HgIBr [Cmc21] by optB86b-vdW → ΔE_f -0.33 eV/atom
LuNi2H6 [P6/mmm] by r2SCAN → density ρ 7.69 g/cm³, energy relative to competing phases -26 meV per atom, cohesive energy E_c 3.43 eV/atom, D(E_F) 0.08 per eV per atom
TlAuCl6 [F-43m] by r2SCAN → shear modulus 4 GPa, Young's modulus E 12 GPa
TlPaF6 [P63/mmc] by r2SCAN → volume per atom 29.1 Å³/atom
PdICl [P21212] by rev-vdW-DF2 → density ρ 5.18 g/cm³, energy relative to competing phases 36 meV per atom
Li12Ca4La [P-6m2] by r2SCAN → volume per atom 27.7 Å³/atom
LiTl2CoCl6 [Fm-3m] by HSE06 → calculated E_g^dir 2.37 eV
Mn8Zn5Al3 [I4/mmm] by r2SCAN → density ρ 6.20 g/cm³, energy relative to competing phases 39 meV per atom, cohesive energy E_c 2.90 eV/atom, D(E_F) 0.51 per eV per atom
Mg2MoO4Br2 [Amm2] by PBE → density ρ 2.06 g/cm³, energy relative to competing phases 21 meV per atom, cohesive energy E_c 4.76 eV/atom
CsLiGeF6 [Imma] by r2SCAN → volume per atom 14.8 Å³/atom
TiV2O3 [P4/mmm] by r2SCAN → maximum atomic magnetic moment μ_max 0.93 Bohr magnetons, μ_0M 0.00 T, unsigned degree of spin polarisation at E_F 0.0 %, energy of the lowest non-ferromagnetic order relative to the ferromagnetic state -38 meV per magnetic atom
CsVOF3 [P4bm] by r2SCAN → maximum atomic magnetic moment μ_max 0.73 Bohr magnetons, μ_0M 0.00 T, energy of the lowest non-ferromagnetic order relative to the ferromagnetic state -12 meV per magnetic atom
Os9Al7 [Pm-3m] by r2SCAN → maximum atomic magnetic moment μ_max 1.08 Bohr magnetons, μ_0M 0.00 T, unsigned degree of spin polarisation at E_F 0.0 %, energy of the lowest non-ferromagnetic order relative to the ferromagnetic state -103 meV per magnetic atom
PrOs4B4 [P42/n] by PBE → shear modulus 108 GPa, Young's modulus E 285 GPa
Pa2O5 [Cmmm] by r2SCAN → density ρ 6.91 g/cm³, energy relative to competing phases 45 meV per atom, cohesive energy E_c 7.57 eV/atom; vs expt.: Pa2O5 (cubic fluorite-related, Fm-3m): density = 11.14 g/cm³
SrEuRu4Ge4 [P4/mmm] by r2SCAN → volume per atom 18.9 Å³/atom
Cs2NiO3 [Cmme] by r²SCAN+rVV10 → density ρ 4.78 g/cm³, energy relative to competing phases 47 meV per atom, cohesive energy E_c 3.76 eV/atom
BeH3BO4 [P1] by r²SCAN+rVV10 → calculated E_g^dir 7.10 eV
K2EuNbO4S [P4/nmm] by r2SCAN → maximum atomic magnetic moment μ_max 6.04 Bohr magnetons, μ_0M 0.00 T, energy of the lowest non-ferromagnetic order relative to the ferromagnetic state -4 meV per magnetic atom
NaLu5S8 [C2/m] by r2SCAN (remark: the crystal is unstable) → energy change ΔE on giving off solid S 3.16 eV/atom
ScAgSi [P-62m] by r2SCAN → net spin moment 0.00 μB per atom
CrCl2 [P21/c] by r²SCAN+U → net spin moment 1.33 μB per atom
As2O5 [C2/c] by r2SCAN → volume per atom 11.5 Å³/atom; vs expt.: As2O5 (P212121): volume = 12.07 Å³/atom (diffraction)
V2O3 [Ibca] by r²SCAN+U (remark: the magnetic order is undecided) → maximum atomic magnetic moment μ_max 1.54 Bohr magnetons; vs expt.: V2O3 (C2/c): ordered moment = 1.2 μB (for V, neutron diffraction)